First-principles data

formula  symmetry  case  theory  remark  result  experiment
fluorite-type cobalt disilicide  -  -  PET-OMat-S (machine-learned potential)  -  cell volume per atom 12.8 A^3/atom  volume = 12.87 Å³/atom (diffraction)
HgCdS2  P3m1, #156  (11-20) slab, t_film = 6.2 Å  HSE  -  ionisation energy 6.51 eV  -
InAl2P3  Imm2  (100) surface, 5.9 Å film  LDA  doubtful: it includes the strain energy of another functional's geometry  surface formation energy 1.04 J m-2  -
InGa3As2Sb2  Cm  -  GGA-PBEsol  doubtful  ΘD (elastic) 261.5 K  -
CSi3  P3m1  neutral Si vacancy (next to 1 C), 36-atom cell  GFN1-xTB (tight binding)  -  N(E) within ~0.4 eV of EF 0.135 states/eV per atom  -
GaAl3As4  P-43m, #215  -  GFN1-xTB (tight binding)  -  isotropic shear modulus μ (Hill approximation) 28.25 GPa; Young's modulus (Voigt–Reuss–Hill average) 73.98 GPa; ΔH_mix relative to AlAs (F-43m) and GaAs (F-43m) -22.49 meV per atom; ν (Hill average) 0.309; empirically predicted hardness HV 4.266 GPa; polycrystalline longitudinal elastic wave velocity vl 4.931 km s⁻¹  -
WGeSi  I4mm  (100) surface, 4.9 Å film  WC  -  N(E) within ~0.2 eV of EF 0.486 states/eV per atom  -
3C-SiC  F-43m  (110) surface, 6.2 Å film, hydrogen-capped  PBE+D3(BJ)  -  electron affinity 2.70 eV  -
WNb3Hf2N6  P3m1, #156  V_Nb× center (site 2 of 3), supercell size: 48 atoms, reference: pure elements  r²SCAN+D3(BJ)  doubtful: it includes the strain energy of another functional's geometry  formation enthalpy 1.82 eV  -
CaFeCoAs2  I-4m2  (100) surface, 5.8 Å film  GGA-PBE  doubtful: the cell's symmetry or starting geometry may have kept it from a lower structure  ⟨dNN⟩ 2.439 Å; geometric slab thickness excluding atomic radii 4.136 Å; shortest interatomic distance 2.247 Å  -
AlFe2Si  Fm-3m  (110) surface, 5.9 Å film  GGA-PBE  doubtful  calculated bandgap 0.00 eV  -
Zn3MgO4  Amm2, #38  (010) slab, t_film = 4.0 Å  PW91  doubtful: it includes the strain energy of another functional's geometry  surface formation energy 2.63 J m-2  -
ferroelectric lithium niobate  -  Mn_Li center, with 12.5% manganese  GGA-PBE  -  unit cell dimension a 5.214 Å; lattice parameter c 14.03 Å; average nearest-neighbor distance at the 6-coordinate dopant site 2.185 Å; lattice volume change on a per-atom basis 1.029 %  -
CaSrO2  R-3m, #166  As_O center, substitution level 1/14  PBE+D3(BJ)  doubtful: it includes the strain energy of another functional's geometry  energy of substitution 7.02 eV  -
Pt2GeSi  Pmn21, #31  (100) slab, t_film = 7.3 Å  PET-MAD-S 1.6 (machine-learned potential)  -  surface formation energy 1.42 J m-2  -
IrO2  P42/mnm  -  GGA-PBE  -  unit cell dimension a 4.524 Å; lattice parameter c 3.176 Å; density 11.46 g cm⁻³; ⟨dNN⟩ 1.973 Å; shortest interatomic distance 1.973 Å  a = 4.499, c = 3.146 Å (rutile), density = 11.7 g/cm³ (tetragonal, 298 K)
Ag  Fm-3m  (001) surface, 10.4 Å film  PET-OMAD-S (machine-learned potential)  -  surface formation energy 1.16 J m-2  Ag (Fm-3m): mean surface energy = 1.12 J/m² (solid at melting point)
SnZnCu2Se2S2  P1, #1  -  HSE06+D3(BJ)  -  calculated bandgap 1.02 eV  -
cubic strontium stannate  -  -  r²SCAN+D3(BJ)  -  bulk modulus K 174 GPa  -
In5P4As  Imm2, #44  (100) slab, t_film = 8.5 Å  r²SCAN  -  electron affinity 3.96 eV  -
TiNbCo4  F-43m  -  GGA-PBEsol  -  N(E) within ~0.4 eV of EF 1.440 states/eV per atom; spin polarisation in the vicinity of the Fermi level -10.23 %; maximum spin magnetic moment on a single atom 0.426 μB  -
HfZrV2H8  R-3m  -  PET-OMat-S (machine-learned potential)  -  cell volume per atom 7.7 A^3/atom  -
AlGaN2  R3m, #160  (11-20) slab, t_film = 9.4 Å  HSE  -  ionisation energy 6.32 eV  -
Ge3C  R3m, #160  (11-20) slab, t_film = 7.3 Å  GGA-PBEsol  doubtful: it includes the strain energy of another functional's geometry  surface formation energy 0.75 J m-2  -